Calculated properties

Compound & Space group & Case & Theory & Remark & Calculated band gap [eV] & lab value \\
\hline
Cd3Cu3P4 & P-42m & at 2 GPa & PBE & - & 0.00 & - \\
Ag$_{4}$Na$_{4}$Se$_{2}$TeS & I4mm, tetragonal & - & HSE06@PBE & - & 1.14 & - \\
zincblende SiGe & - & +2% uniaxial strain along [111] & GW (G0W0@PBE) & - & 0.95 & Si0.5Ge0.5 (alloy, amorphous): optical gap 1.45 eV (film, hydrogenated a-Si,Ge:H, about 50 at.% Ge, glow discharge, Tauc plot) \\
NbTaLi$_{2}$O$_{6}$ & R-3, rhombohedral & - & HSE06@PBE & - & 4.82 & - \\
TiHfSi$_{2}$O$_{8}$ & Immm, orthorhombic & - & r2SCAN & - & 1.84 & - \\
MoWSe$_{4}$ & Pmma, orthorhombic & +1% biaxial strain in the (100) plane & GFN1-xTB (tight binding) & - & 1.20 & Mo0.5W0.5Se2 (monolayer, P63/mmc): optical gap 1.57 eV (monolayer, 300 K, photoluminescence) \\
GeSi$_{3}$ & P3m1, trigonal & +1% biaxial strain in the (10-10) plane & HSE06 & - & 0.89 & - \\
In3GaO6 & R3 & - & HSE06 & - & 2.69 & - \\
Al2NP & R3m & +1.5% biaxial strain in the (0001) plane, other dimensions held & revPBE & - & 0.00 & - \\
Al$_{2}$GaInN$_{4}$ & Cm, monoclinic & - & PBE & - & 1.58 & - \\
WSeTe & P-6m2 & +1% biaxial strain in the (0001) plane & PBE0@PBE & - & 1.75 & - \\
TiSn$_{2}$GeS$_{4}$Se$_{4}$ & C2, monoclinic & on the lattice of Sn2SiGeS4Se4 & SCAN & - & 1.35 & - \\
NbLaSr$_{2}$O$_{6}$ & I4/m, tetragonal & - & HSE06 & - & 4.57 & - \\
Hg$_{5}$PbS$_{2}$Se$_{4}$ & Cm, monoclinic & - & r²SCAN+rVV10 & doubtful: so small a gap may close between the k-points & 0.09 & - \\
NbTa$_{4}$C$_{5}$ & R-3m, rhombohedral & -1% uniaxial strain along [0001] & LDA (VWN) & - & 0.00 & - \\
Hg$_{2}$Pb$_{3}$S$_{5}$ & C2/m, monoclinic & - & r2SCAN & - & 0.42 & - \\
Al$_{4}$PAs$_{2}$Sb & R3m, rhombohedral & - & HSE06+D3(BJ) & - & 1.08 & - \\
WSTe & R3m & +0.75% shear strain between [0001] and [1-100] & PBE0@PBE & - & 1.50 & - \\
Zr$_{3}$Ge$_{3}$N$_{8}$ & R3, rhombohedral & +2% biaxial strain in the (0001) plane & HSE06@PBE & - & 3.07 & - \\
rocksalt cesium fluoride & - & +3% biaxial strain in the (001) plane, other dimensions held & GW (G0W0@PBE) & - & 8.07 & unstrained CsF (Fm-3m): band gap 9.9 eV \\
HfSnO4 & Cmmm & +0.5% uniaxial strain along [001] & PBE0@PBE & - & 4.62 & - \\
marcasite-type OsAs$_{2}$ & - & - & HSE06 & - & 1.26 & band gap 0.9 eV (powder, 300 K, optical reflectance) \\
SnSiO4 & P-421m & +1.5% biaxial strain in the (001) plane & HSE06@PBE & - & 3.48 & - \\
SnZrS$_{4}$ & P2/m, monoclinic & +2% uniaxial strain along [001] & LDA & - & 0.00 & - \\
Zn$_{2}$GeP$_{2}$Br$_{2}$ & C2, monoclinic & - & PBE & - & 0.63 & - \\
W2MoC3Si3 & I4mm & - & MS2 & - & 0.00 & - \\
Ga3P2As & I-4m2 & on the lattice of In3P2As & PBE0 & - & 0.54 & - \\
WTa$_{4}$C$_{5}$ & I4/m, tetragonal & +1.5% uniaxial strain along [001] & LDA (VWN) & - & 0.00 & - \\
Zr$_{3}$Si$_{3}$P$_{8}$ & P-6, hexagonal & at 10 GPa & PBEsol & - & 0.00 & - \\
Sc$_{2}$GeSiO$_{7}$ & Cm, monoclinic & - & PBEsol0 & - & 7.10 & - \\
zincblende cadmium sulfide & - & at 2 GPa & GW (G0W0@PBE) & - & 2.01 & CdS (sphalerite, F-43m) at ambient pressure: band gap 2.42 eV (298 K) \\
LaSc2AlN4 & P2/m & on the lattice of YSc2AlN4 & r²SCAN0 & - & 1.99 & - \\